At the GGA-PBEsol level, a (100)-oriented surface of Zn₄Se₂TeS (I4̄2m, No. 121) (film thickness 8.5 Å) shows a calculated band gap of 0.5 eV.
According to vdW-DF-C09, Pt₃TeSSe₄ (Cm, No. 8) has a calculated band gap of 0.0 eV.
At the HSE level, Sc₃GaIn₂N₆ (P31m, No. 157) shows a calculated band gap of 2.6 eV.
At the r²SCAN level, zinc blende InP shows a calculated band gap of 1.0 eV. As measured, InP (F-43m) has a band gap of 1.35 eV (sphalerite, at Γ).
According to GGA-PBEsol, Na4SeS (P4/mmm) has a calculated band gap of 2.2 eV.
At the GGA-PBE level, a (110)-oriented surface of SnSiC₂ (I4̄2d, No. 122) (film thickness 8.4 Å) shows a calculated band gap of 0.3 eV.
According to HSE, a (101̄1)-oriented surface of trigonal Te (film thickness 14.8 Å) has a calculated band gap of 0.0 eV. Measurements on bulk Te (P3221) find a band gap of 0.33 eV.
At the GGA-PBE level, a (001) film of Mg2ZnO3 (about 9 Å thick ({110} on the underlying cubic axes)) shows a calculated band gap of 1.3 eV.
At the PBE0@PBE level, GaIn₃Hg₂Se₈ (C2, No. 5) shows a calculated band gap of 2.2 eV.
According to revTPSS, a (001)-oriented surface of galena (PbS) (film thickness 11.9 Å) has a calculated band gap of 1.5 eV. Experimentally, bulk PbS (cubic, Fm-3m) has a band gap of 0.41 eV (298 K).
At the HSE level, HfZrO4 (I-4m2) shows a calculated band gap of 5.8 eV.
At the r²SCAN level, trirutile-type Bi₂MgO₆ (remark: doubtful: the gap is so narrow that the bands may be crossed or inverted) shows a calculated band gap of 0.1 eV. In the lab, it shows an optical gap of 1.8 eV (at an unstated temperature, on a degenerate n-type polycrystal).
At the GGA-PBEsol level, a (010)-oriented surface of MoW₂Nb (Cmm2, No. 35) (film thickness 6.7 Å) shows a calculated band gap of 0.0 eV.
According to r2SCAN+D3(BJ), a (110)-oriented surface of β′-ZnCu (film thickness 10.5 Å) has a calculated band gap of 0.0 eV. Experimentally, bulk ZnCu (Pm-3m) has a band gap of 0 eV (metallic, no gap).
According to GGA-PBEsol, Zn₂PI (P3m1, No. 156) has a calculated band gap of 0.7 eV.
At the PBE0 level, thortveitite-type Mn2P2O7 (C2/m) (remark: not the ground state) shows a calculated band gap of 5.3 eV.
At the GGA-PBE level, a (112̄0)-oriented surface of CuPt-ordered GaAlAs₂ (film thickness 10.2 Å) shows a calculated band gap of 0.8 eV.
According to r²SCAN, TiZrBa₂O₆ (P4mm, No. 99) has a calculated band gap of 2.9 eV. When TiZrBa2O6 (alloy, Pm-3m) is measured, the band gap is 3.3 eV (diffuse reflectance).
According to GGA-PBE, Ga3Al2P3As2 (Imm2) has a calculated band gap of 1.5 eV.
At the GGA-PBE level, rutile HfO₂ shows a calculated band gap of 4.0 eV. When HfO2 (phase not stated) is measured, the band gap is 5.6 eV.
At the DFT-LDA level, a (110)-oriented surface of Ru₂TaTi (P4/mmm, No. 123) (film thickness 4.3 Å) shows a calculated band gap of 0.0 eV.
At the GGA-PBE level, CrVO4-type PVO4 (Cmcm) (remark: not the ground state) shows a calculated band gap of 0.0 eV.
At the GGA-PBE level, a (100) slab of Al₃Ga (thickness ≈ 13 Å, indexed as {211} in the underlying cubic cell, Ge substituted for the outermost Ga) shows a calculated band gap of 0.0 eV.
At the HSE level, a (112̄0) slab of SbAs (~10 Å thick, outermost Sb replaced by Bi) shows a calculated band gap of 0.0 eV.